Simulation summary

| compound | symmetry | case | experiment | functional | result |
|---|---|---|---|---|---|
| CdAs2 | I4122 | Sc substituting for Cd, 1 in 8 | - | MACE-MPA-0 (machine-learned potential) | substitution energy -1.17 eV |
| trigonal BaSi2 | P-3m1 | - | volume 25.20 Å³/atom (diffraction) | DFT-PBEsol | volume 24.6 Å³/atom |
| Hf3Zr3P2As2 | Cm, #8 | - | - | DFT-PBEsol | density of states within about 0.4 eV of the Fermi level 0.589 states/eV per atom; energy of mixing from Hf3PAs and Zr3PAs in the Cmcm structure -0.540 meV/atom |
| Pt2CuS4 | P-1, #2 | - | - | r2SCAN+D3(BJ)+SOC | calculated widest gap near the Fermi level 0.325 eV; calculated gap between filled and empty levels 0.325 eV |